SnSb2Te4, Al_Sn defect in a sheet, under +1% of biaxial strain in its plane, 1 in 4
functional: PBE+D3(BJ)
remark: doubtful: it includes the strain energy of another functional's geometry
substitutional energy: 0.47 eV

Au5Sb [R32], Ge substituting for Sb, 1 in 4
functional: DFT-PBEsol
remark: doubtful
electronic DOS in a window of about ±0.4 eV centered on the Fermi energy: 0.300 states/eV per atom

HfTi2N3 [I4/mmm], (110) surface, 8.7 Å film
functional: DFT-PBEsol
remark: doubtful: it includes the strain energy of another functional's geometry
surface energy per unit area: 1.71 J m⁻²

anatase HfO2, neutral Va_Hf defect, 30-atom cell
functional: DFT (r2SCAN)
mean outward NN displacement Δr around the defect: 0.191 Å
maximum atomic displacement in the host lattice: 0.273 Å

rhombohedral Al7P3As2Sb2 [R3m], neutral Va_As defect (site 2 of 2), 56-atom cell, from the pure elements
functional: MACE-MPA-0+D3(BJ) (machine-learned potential)
E_f: 3.23 eV

tetragonal copper oxide CuO [P42/mmc], N_O defect, 25% N
functional: AM05
electronic DOS in a window of about ±0.4 eV centered on the Fermi energy: 0.438 states/eV per atom

MoTe2, Se substituting for Te in a sheet, 1 in 24
functional: DFT-PBE
E_vac − E_CBM: 3.66 eV

GaSe [P-6m2], sheet, 4 layers
functional: DFT (LDA)
ionization potential (IP): 5.40 eV
lab value: GaSe (P-6m2): ionisation energy = 5.4 eV (ultraviolet photoemission in ultrahigh vacuum)

dhcp La [P63/mmc], (0001) face, 6.1 Å film
functional: DFT-PBE
mean NN distance: 3.558 Å
geometric slab thickness excluding atomic radii: 2.814 Å
smallest interatomic separation: 3.558 Å

monoclinic ZrGeO4 [P21/c]
functional: DFT-PBE
E_form: -2.40 eV/atom

Sc-Pt compound ScPt3, slab cut parallel to the (111) plane, about 9 Å thick, with La for the outermost Sc
functional: DFT-PBEsol
electronic DOS in a window of about ±0.2 eV centered on the Fermi energy: 0.894 states/eV per atom

cubic BaSrZrTiO6 [F-43m]
functional: DFT-PBEsol
Debye temperature Θ_D from the average sound velocity: 585.0 K

orthorhombic SnHfGeSiO8 [Pmmm]
functional: DFT-PBE
atomic volume: 10.9 Å³ per atom

monoclinic GeSi2N4 [Pm], S_N defect (site 4 of 8), 6.25% S
functional: PBE+D3
cell spin magnetic moment: 1 Bohr magnetons
maximum site-projected spin moment: 0.377 Bohr magnetons

Ge2Bi3SbTe8 [Pm]
functional: GLLB-SC
conduction-band effective mass: 0.14 m₀

trigonal ordered Ga0.5In0.5Sb [P3m1]
functional: SevenNet-0+D3(BJ) (machine-learned potential)
E_form: -0.05 eV/atom

rhombohedral TiSiC2 [R3m], neutral Si_C defect (next to 1 Si and 3 Ti), under -1% of biaxial strain in the (0001) plane (on the ordered crystal's own axes), 64-atom cell, from the pure elements
functional: DFT-PBEsol
E_f: 3.08 eV

tetragonal copper iron selenide CuFeSe2 [P-42m], neutral Va_Fe defect, 32-atom cell, from the pure elements
functional: DFT-PBEsol
E_f: 1.32 eV

HfTiO4 [C2/m], (100) surface, 10.1 Å film
functional: DFT-PBEsol
E_vac − E_CBM: 3.75 eV

InAl3O6 [Cm], N substituting for O (site 4 of 6), 8.33% N
functional: DFT-PBEsol
computed largest gap near E_F: 2.540 eV
computed HOMO-LUMO gap: 0.000 eV

fcc Ti, (111) face, 9.5 Å film
functional: DFT (LDA)
computed bandgap energy: 0.00 eV
lab value: bulk Ti (hexagonal): band gap = 0 eV (a metal, no gap)

HfSSe, neutral Se_S defect (site 1 of 3) in a sheet, 27-atom cell
functional: hybrid DFT (HSE06)
ionization potential (IP): 6.11 eV

rhombohedral nickel platinum fluoride NiPtF6 [R-3], neutral H_i defect, 32-atom cell
functional: WC
cell spin magnetic moment: 7 Bohr magnetons
maximum site-projected spin moment: 1.570 Bohr magnetons

orthorhombic ordered Si0.5Ge0.5O2 [C2221]
functional: DFT-PBEsol
remark: doubtful: it includes the strain energy of another functional's geometry
enthalpy of mixing ΔH_mix from the P41212 end members SiO2 and GeO2: 13.35 meV/atom

orthorhombic niobium titanium oxide NbTiO4 [Cmmm], (010) face, 6.8 Å film
functional: DFT (r2SCAN)
electronic DOS in a window of about ±0.2 eV centered on the Fermi energy: 0.677 states/eV per atom

rhombohedral GaBP2 [R3m]
functional: HSE06@PBE
computed bandgap energy: 1.07 eV

matlockite-type BaFCl [P4/nmm], neutral F vacancy, 24-atom cell
functional: DFT-PBEsol
cell spin magnetic moment: 1 Bohr magnetons
maximum site-projected spin moment: 0.028 Bohr magnetons

orthorhombic Ge2Si [F222], Mn_Si defect, under -1% of biaxial strain in the (110) plane ({100} on the underlying cubic axes), 1 in 10
functional: DFT-PBEsol
cell spin magnetic moment: 3 Bohr magnetons
maximum site-projected spin moment: 3.054 Bohr magnetons

monoclinic lithium zinc silicide Li2ZnSi3 [Cm], Al_Si defect (next to 3 Li and 4 Si), 1 in 12
functional: DFT-PBE
cell parameter a: 7.053 Å
lattice constant b: 4.076 Å
lattice constant c: 6.619 Å
average bond length at the dopant site (7 nearest neighbors): 2.636 Å
ΔV_atom/V_atom: 1.276 %

PdAu [Pm-3m], (110) surface, 13.7 Å film
functional: DFT (LDA)
electronic DOS in a window of about ±0.2 eV centered on the Fermi energy: 0.736 states/eV per atom

ε-FeSi, (001) face, 4.5 Å film
functional: rev-vdW-DF2
remark: doubtful: it includes the strain energy of another functional's geometry
surface energy per unit area: 2.32 J m⁻²

zincblende ZnSe, (110) face, 12.0 Å film
functional: DFT-PBE
E_vac − E_CBM: 4.05 eV
lab value: electron affinity = 4.12 eV ((110) face, photoemission ionisation energy minus band gap)